First-principles data

## TmAu (Pm-3m)
PBE results
maximum local spin moment: 1.345 Bohr magnetons

## BiCr₂SbO₆ (R3)
PBE+U results
maximum local spin moment: 2.940 Bohr magnetons

## neodymium copper oxide (Fmmm)
HSE06 results
maximum local spin moment: 2.866 Bohr magnetons
experiment: Nd2CuO4 (I4/mmm): ordered moment = 1.3 μB (for Nd, roughly, at 0.4 K, by neutron scattering, on a single crystal)

## VMoSe₃S (P3m1), at a pressure of 2 GPa
HSE06 results
maximum local spin moment: 1.103 Bohr magnetons

## Co3O4 (Fd-3m), -1.5% biaxial strain in the (001) plane
PBE results
maximum local spin moment: 2.272 Bohr magnetons
strain energy: 4.122 meV per atom
mean in-plane stress σ_∥ (positive = tensile): -4.488 GPa
experiment: unstrained Co3O4 (normal spinel, Fd-3m): ordered moment = 3.02 μB (for Co)

## manganese monosulfide (P6₃/mmc), at a pressure of 2.5 GPa
LDA results
maximum local spin moment: 3.147 Bohr magnetons
experiment: MnS (α, Fm-3m) at ambient pressure: ordered moment = 5 μB (for Mn, low temperature, neutron diffraction)

## spinel CdCr2S4 (Fd-3m), spins alternating (001) planes
PBEsol results
maximum local spin moment: 2.552 Bohr magnetons
ΔE vs. ferromagnetic start: 43.59 meV per Cr atom
experiment: CdCr2S4 (normal cubic spinel, Fd-3m): ordered moment = 3 μB (single crystal, for Cr, 2 K, SQUID magnetometry)

## MnP-type iron(III) phosphide
PBE results
maximum local spin moment: 0.623 Bohr magnetons
experiment: ordered moment = 0.41 μB (MnP type, for Fe, double-helix order)

## manganese diiodide, two-dimensional crystal
HSE06 results
remark: not the ground state
maximum local spin moment: 4.528 Bohr magnetons

## Fe3CoP4O16 (Pm)
PBE+U results
maximum local spin moment: 4.330 Bohr magnetons

## cubic EuNbO₃
LDA results
maximum local spin moment: 6.739 Bohr magnetons

## MnRh₂O₄ (Fd-3m), ε_biax = +2.4% in the (001) plane, all other strains zero
PBEsol results
maximum local spin moment: 4.243 Bohr magnetons
mean in-plane stress σ_∥ (positive = tensile): 8.920 GPa

## Na₂Li₂VO₄ (Cmcm)
r2SCAN results
maximum local spin moment: 0.910 Bohr magnetons

## NaScVO₄ (Pmc2₁)
r2SCAN results
maximum local spin moment: 1.010 Bohr magnetons

## cubic perovskite potassium manganese trifluoride
PBE+U results
maximum local spin moment: 4.505 Bohr magnetons
experiment: ordered moment = 5 μB (perovskite, for Mn)

## Sr₅V₂Mn₃O₁₅ (P1)
r2SCAN results
maximum local spin moment: 2.760 Bohr magnetons

## NiAs-type CrSb (P63/mmc), spins alternating (0001) planes
r2SCAN results
maximum local spin moment: 3.399 Bohr magnetons
ΔE vs. ferromagnetic start: -74.19 meV per Cr atom
experiment: CrSb (NiAs type, P63/mmc): ordered moment = 2.8 μB (for Cr, neutron diffraction)

## Lu3Mn2CoSn6 (Cmmm)
PBE results
maximum local spin moment: 2.920 Bohr magnetons

## MnFe₅Se₆ (P-3m1), (0001) in-plane biaxial strain of +2.4%
HSEsol results
maximum local spin moment: 4.086 Bohr magnetons

## H₄FeO₂Cl₂ (C2/m)
HSE06 results
maximum local spin moment: 3.411 Bohr magnetons

## nickel monoxide (R-3m), +2.4% [0001] uniaxial strain
revPBE results
maximum local spin moment: 1.341 Bohr magnetons
experiment: unstrained NiO (R-3m): ordered moment = 1.94 μB (for Ni, 2 K, neutron powder diffraction)

## VCuBr₂F (P2/m), at a pressure of 5 GPa
PBEsol+U results
maximum local spin moment: 2.673 Bohr magnetons

## MnCoPtCu (Pmmm)
PBEsol results
maximum local spin moment: 3.206 Bohr magnetons

## Li₃Mn₃SbO₈ (C2/m), ε_biax = +3.6% in the (001) plane, all other strains zero
PBEsol results
maximum local spin moment: 4.357 Bohr magnetons
strain energy: 14.51 meV per atom
mean in-plane stress σ_∥ (positive = tensile): 6.120 GPa

## PbVSe₃ (Pm-3m)
HSE06 results
remark: not the ground state; doubtful
maximum local spin moment: 1.799 Bohr magnetons

## VMn₂Al₄ (Cmmm)
PBE results
maximum local spin moment: 1.830 Bohr magnetons

## CdCl2-type nickel dichloride, (0001) in-plane biaxial strain of +2%
LDA results
maximum local spin moment: 1.413 Bohr magnetons
strain energy: 5.920 meV per atom
mean in-plane stress σ_∥ (positive = tensile): 2.597 GPa
experiment: unstrained NiCl2 (CdCl2 type, R-3m): ordered moment = 2.11 μB (for Ni)

## MnBiS₂Cl (C2/m), ε_biax = +3% in the (001) plane, all other strains zero
BLYP+U results
maximum local spin moment: 4.609 Bohr magnetons

## NiAs₂O₆ (P-31m), (0001) in-plane biaxial strain of -1%
LDA+U results
maximum local spin moment: 1.816 Bohr magnetons
experiment: unstrained NiAs2O6 (P-31m): ordered moment = 2.11 μB (for Ni, neutron powder diffraction)

## CuNi₂O₄ (Fd-3m), (001) in-plane biaxial strain of +0.8%
PBEsol results
maximum local spin moment: 0.247 Bohr magnetons
strain energy: 0.356 meV per atom

## CaFeH₃ (Pm-3m)
PBEsol results
maximum local spin moment: 0.922 Bohr magnetons
arithmetic mean of the Voigt and Reuss shear moduli: 73.24 GPa
polycrystalline Young's modulus (Hill): 177.2 GPa
elastic stiffness coefficient c11: 221.6 GPa
elastic stiffness coefficient c12: 41.92 GPa
elastic stiffness coefficient c44: 63.86 GPa

## manganese monoxide (I-4m2), keeping the CoO lattice
PBEsol results
maximum local spin moment: 3.679 Bohr magnetons
experiment: unstrained MnO (Fm-3m): ordered moment = 4.58 μB (for Mn)